Computed values

1. CrSbO4 in Cmmm, no. 65: PBE largest local moment 2.33 μ_B, net magnetization 0.00 T, magnetic energy difference ΔE = E_other − E_FM (lowest-energy other order) -20 meV per magnetic atom
2. KTb2NiO5 in Pnma: r2SCAN+U (remark: 4f moments left out; the magnetic order is undecided) largest local moment 0.94 μ_B, net magnetization 0.10 T, magnetic energy difference ΔE = E_other − E_FM (lowest-energy other order) 0.0 meV per magnetic atom
3. Ca4CoO5 in R3m, no. 160: r2SCAN+U+rVV10 (remark: the magnetic order is undecided) largest local moment 2.60 μ_B, net magnetization 0.00 T
4. MgVH4 in P4/mmm, no. 123: r2SCAN largest local moment 1.13 μ_B, net magnetization 0.00 T, absolute DOS spin polarization at E_F 0.0 %, magnetic energy difference ΔE = E_other − E_FM (lowest-energy other order) -30 meV per magnetic atom
5. Ba5Cr5O14 in P-3m1, no. 164: r2SCAN+U (remark: the magnetic order is undecided) largest local moment 2.33 μ_B, net magnetization 0.00 T, magnetic energy difference ΔE = E_other − E_FM (lowest-energy other order) -77 meV per magnetic atom; vs experiment: ordered moment = 0.9 μB (5-layer polytype, for Cr, 5 K, neutron powder diffraction)
6. 3C-BaOsO3: r2SCAN largest local moment 0.85 μ_B, net magnetization 0.00 T, absolute DOS spin polarization at E_F 0.0 %, magnetic energy difference ΔE = E_other − E_FM (lowest-energy other order) -7 meV per magnetic atom
7. FeVO4 in Pnma, no. 62: r2SCAN+U largest local moment 3.98 μ_B, net magnetization 0.00 T, magnetic energy difference ΔE = E_other − E_FM (lowest-energy other order) -30.8 meV per magnetic atom; vs experiment: FeVO4 (P-1): ordered moment = 4.51 μB (for Fe, the largest of three sites, along the ellipse's major axis, at 2 K, by neutron diffraction)
8. Ca2La4Bi3 in I4/mmm, no. 139: r2SCAN largest local moment 0.30 μ_B, net magnetization 0.00 T, absolute DOS spin polarization at E_F 0.0 %
9. YbNbO4 in C2/c, no. 15: r2SCAN largest local moment 0.94 μ_B, net magnetization 0.16 T, magnetic energy difference ΔE = E_other − E_FM (lowest-energy other order) 0.0 meV per magnetic atom
10. Co4F11 in P1, no. 1: r2SCAN+U largest local moment 3.10 μ_B, net magnetization 0.06 T, magnetic energy difference ΔE = E_other − E_FM (lowest-energy other order) -86.9 meV per magnetic atom
11. PrMnO3 in Pnma: r2SCAN+U (remark: 4f moments left out) largest local moment 3.44 μ_B, net magnetization 0.77 T, magnetic energy difference ΔE = E_other − E_FM (lowest-energy other order) 9 meV per magnetic atom
12. Y2FeN3 in Immm, no. 71: r2SCAN largest local moment 2.22 μ_B, net magnetization 0.00 T, magnetic energy difference ΔE = E_other − E_FM (lowest-energy other order) -192 meV per magnetic atom
13. ZnCo2MnO4 in Pm, no. 6: r2SCAN+U+rVV10 largest local moment 3.97 μ_B, net magnetization 0.12 T, magnetic energy difference ΔE = E_other − E_FM (lowest-energy other order) -89 meV per magnetic atom
14. MoRuP in Pnma, no. 62: r2SCAN largest local moment 0.49 μ_B, net magnetization 0.00 T, absolute DOS spin polarization at E_F 0.0 %, magnetic energy difference ΔE = E_other − E_FM (lowest-energy other order) -8 meV per magnetic atom
15. Ni2O3 in R-3c: r2SCAN largest local moment 0.94 μ_B, net magnetization 0.52 T, absolute DOS spin polarization at E_F 100 %, magnetic energy difference ΔE = E_other − E_FM (lowest-energy other order) 8.2 meV per magnetic atom
16. Rb3Mo2Cl9 in R3m: PBE largest local moment 1.34 μ_B, net magnetization 0.00 T, magnetic energy difference ΔE = E_other − E_FM (lowest-energy other order) -134 meV per magnetic atom
17. CrTi2O5 in Pmma, no. 51: r2SCAN+U largest local moment 2.87 μ_B, net magnetization 0.00 T, magnetic energy difference ΔE = E_other − E_FM (lowest-energy other order) -186 meV per magnetic atom
18. Sc4Hf4Ni2Al9 in P-6m2, no. 187: r2SCAN largest local moment 0.31 μ_B, net magnetization 0.00 T, absolute DOS spin polarization at E_F 0.0 %, magnetic energy difference ΔE = E_other − E_FM (lowest-energy other order) -15 meV per magnetic atom
19. MoCl3 in R-3c, no. 167: r2SCAN+U+rVV10 (remark: the magnetic order is undecided) largest local moment 2.19 μ_B, net magnetization 0.39 T, magnetic energy difference ΔE = E_other − E_FM (lowest-energy other order) 0.0 meV per magnetic atom
20. Ba2CoO3 in P4/nmm: r2SCAN largest local moment 2.37 μ_B, net magnetization 0.00 T
21. MnCrI4 in P21212, no. 18: r2SCAN+U+rVV10 largest local moment 4.57 μ_B, net magnetization 0.00 T, magnetic energy difference ΔE = E_other − E_FM (lowest-energy other order) -8.7 meV per magnetic atom
22. Co2F7 in Cm: r2SCAN largest local moment 3.18 μ_B, net magnetization 0.10 T, magnetic energy difference ΔE = E_other − E_FM (lowest-energy other order) -10 meV per magnetic atom
23. VRuAs in Pnma: PBE largest local moment 1.30 μ_B, net magnetization 0.00 T, absolute DOS spin polarization at E_F 0.0 %, magnetic energy difference ΔE = E_other − E_FM (lowest-energy other order) -50 meV per magnetic atom
24. 3R-NbSe2: r2SCAN+D4 (remark: the magnetic order is undecided) largest local moment 0.55 μ_B, net magnetization 0.15 T, absolute DOS spin polarization at E_F 70 %, magnetic energy difference ΔE = E_other − E_FM (lowest-energy other order) 3 meV per magnetic atom
25. AgVF7 in P21, no. 4: r2SCAN+U largest local moment 0.57 μ_B, net magnetization 0.09 T
26. Li3FeO4 in P2/c, no. 13: r2SCAN+U largest local moment 2.56 μ_B, net magnetization 0.00 T, magnetic energy difference ΔE = E_other − E_FM (lowest-energy other order) -22 meV per magnetic atom
27. Sr3Cr2W2O12 in R-3m, no. 166: r2SCAN largest local moment 2.22 μ_B, net magnetization 0.00 T, magnetic energy difference ΔE = E_other − E_FM (lowest-energy other order) -132.4 meV per magnetic atom
28. Mn6RhGa in P4/mmm, no. 123: r2SCAN largest local moment 3.83 μ_B, net magnetization 0.79 T, absolute DOS spin polarization at E_F 9 %, magnetic energy difference ΔE = E_other − E_FM (lowest-energy other order) -247 meV per magnetic atom
29. Li13Co6FeO20 in Cm: r2SCAN+U (remark: the magnetic order is undecided) largest local moment 1.72 μ_B, net magnetization 0.00 T, magnetic energy difference ΔE = E_other − E_FM (lowest-energy other order) -3.9 meV per magnetic atom
30. Cu2ZnPdO4 in C2/c, no. 15: r2SCAN largest local moment 0.58 μ_B, net magnetization 0.00 T, magnetic energy difference ΔE = E_other − E_FM (lowest-energy other order) -24.3 meV per magnetic atom
31. Li3Cr2O5 in C2, no. 5: r2SCAN+U (remark: the magnetic order is undecided) largest local moment 2.31 μ_B, net magnetization 0.69 T, magnetic energy difference ΔE = E_other − E_FM (lowest-energy other order) 2 meV per magnetic atom
32. CsCo2Te2 in Cmmm, no. 65: r2SCAN largest local moment 2.06 μ_B, net magnetization 0.00 T, magnetic energy difference ΔE = E_other − E_FM (lowest-energy other order) -49 meV per magnetic atom